First-principles data

compound & space group & system & functional & remark & result & measured \\
\hline
monoclinic sodium gallium selenide (Na$_{5}$GaSe$_{4}$) & P2$_{1}$/m & - & PBE & - & volume per atom 26.2 Å³ per atom & - \\
monoclinic LiMgCN$_{5}$ & P2/m & - & r2SCAN+rVV10 & - & volume per atom 10.6 Å³ per atom & - \\
monoclinic calcium carbide (CaC$_{2}$) & C2/m & - & r2SCAN & - & formation energy per atom -0.13 eV atom⁻¹ & CaC2 (I4/mmm): formation enthalpy -59.8 kJ/mol (298 K) \\
cubic calcium bismuth oxide (Ca$_{2}$Bi$_{2}$O$_{7}$) & Fd-3m & - & r2SCAN & - & formation energy per atom -1.84 eV atom⁻¹ & - \\
Li2MgSiSe4 & I-4 & - & HSE06 & - & volume per atom 23.9 Å³ per atom & - \\
CaMnSb2 & Pnma & - & r2SCAN+rVV10 & - & magnetization M 0.00 μB per atom & - \\
RbNpF6 & Fm-3m & - & r2SCAN & - & volume per atom 28.9 Å³ per atom & - \\
Rh4B3 & Pnma & - & r2SCAN & - & magnetization M 0.00 μB per atom & - \\
trigonal bismuth mercury fluoride (BiHgF$_{5}$) & P3m1 & - & HSE06 & - & calculated energy gap 2.87 eV & - \\
monoclinic gold mercury phosphide (Au$_{5}$Hg$_{2}$P$_{6}$) & C2/m & - & r2SCAN+rVV10 & - & volume per atom 20.0 Å³ per atom & - \\
cubic iridium tantalum telluride (IrTaTe) & F-43m & - & r2SCAN & - & volume per atom 20.9 Å³ per atom & - \\
monoclinic CsAs$_{3}$F$_{10}$ & Cm & - & r2SCAN & - & ρ$_{calc}$ 3.25 g/cm3; E$_{compound}$ − E$_{competing}$ phases 40 meV per atom; cohesive energy (E$_{coh}$) 3.67 eV atom⁻¹ & - \\
CsCl-type HgLa & - & - & r2SCAN & - & magnetization M 0.19 μB per atom & - \\
trigonal scandium cobalt nickel antimonide (Sc$_{3}$CoNi$_{2}$Sb$_{3}$) & P3m1 & - & r2SCAN & - & relative surplus of electronic states immediately below the Fermi energy over those immediately above 55 %; smaller of the densities of states just below and just above the Fermi level 0.29 per eV per atom & - \\
monoclinic calcium rhenium technetium oxide (Ca$_{2}$ReTcO$_{6}$) & P2$_{1}$/c & transition: Curie & r2SCAN disordered spins & - & MFA Curie temperature from disordered spin configurations 1098 K & - \\
tetragonal lithium cobalt aluminum hydride (LiCoAlH$_{5}$) & P4/nmm & - & HSE06 & - & calculated smallest valence-to-conduction band separation at the same k-point 1.73 eV & - \\
tetragonal Sc$_{2}$O$_{6}$S & I-42m & - & G0W0 with the Bethe-Salpeter equation (from r2SCAN) & - & lowest direct excitonic transition energy from G₀W₀ and the Bethe–Salpeter equation 6.53 eV; calculated E$_{b}$ of the optical-gap exciton 0.66 eV & - \\
half-Heusler BiPtLu & F-43m & - & r2SCAN+D4 & - & volume per atom 24.0 Å³ per atom & - \\
tetragonal iron oxide (Fe$_{3}$O$_{4}$) & I4$_{1}$md & - & r2SCAN & - & volume per atom 10.5 Å³ per atom & Fe3O4 (Fd-3m): volume 10.57 Å³/atom (diffraction) \\
Os3Sn7 & Im-3m & - & PBE & - & volume per atom 21.5 Å³ per atom & - \\
alpha′-AlH$_{3}$ & - & - & r2SCAN & - & magnetization M 0.00 μB per atom & - \\
rhombohedral cesium bismuth fluoride (CsBiF$_{6}$) & R-3 & - & HSE06 & - & calculated energy gap 5.31 eV & - \\
tetragonal manganese ruthenium oxide (MnRuO$_{4}$) & I4$_{1}$md & - & r2SCAN & - & formation energy per atom -1.60 eV atom⁻¹ & - \\
phase III KNO$_{3}$ & - & - & r2SCANh & - & calculated energy gap 4.73 eV & - \\
tetragonal Pd$_{2}$VGa intermetallic & I4/mmm & - & PBE & - & ρ$_{calc}$ 9.33 g/cm3; E$_{compound}$ − E$_{competing}$ phases 91 meV per atom; cohesive energy (E$_{coh}$) 4.24 eV atom⁻¹; DOS(E$_{F}$) 1.01 per eV per atom & - \\
trigonal BiLi$_{4}$Se$_{2}$I$_{3}$ & P3m1 & - & r2SCAN+D4 & - & ρ$_{calc}$ 5.02 g/cm3; E$_{compound}$ − E$_{competing}$ phases 23 meV per atom & - \\
cubic Cs2AgGaF6 & #225 & - & r2SCAN & - & calculated energy gap 3.42 eV & - \\
Ca3Cu2Zn2P4 & P-3m1 & - & PBE & - & volume per atom 18.9 Å³ per atom & volume 18.71 Å³/atom (diffraction) \\
Tm6In2B & Fm-3m & - & PBEsol & 4f moments left out & magnetization M 0.00 μB per atom & - \\
tetragonal europium technetium hydride (EuTcH$_{8}$) & I4mm & - & r2SCAN & - & max. atomic moment 6.55 Bohr magnetons; μ_0M_s 0.79 T; magnitude of the spin polarisation P at the Fermi energy 100 %; lowest energy among non-FM spin configurations, referenced to FM 39 meV per magnetic atom & - \\
triclinic lithium mercury oxide (Li$_{4}$HgO$_{3}$) & P-1 & - & r2SCAN & - & volume per atom 10.4 Å³ per atom & - \\
rhombohedral bismuth copper fluoride (BiCuF$_{6}$) & R-3 & - & r2SCAN & - & G 20 GPa; E-modulus 44 GPa & - \\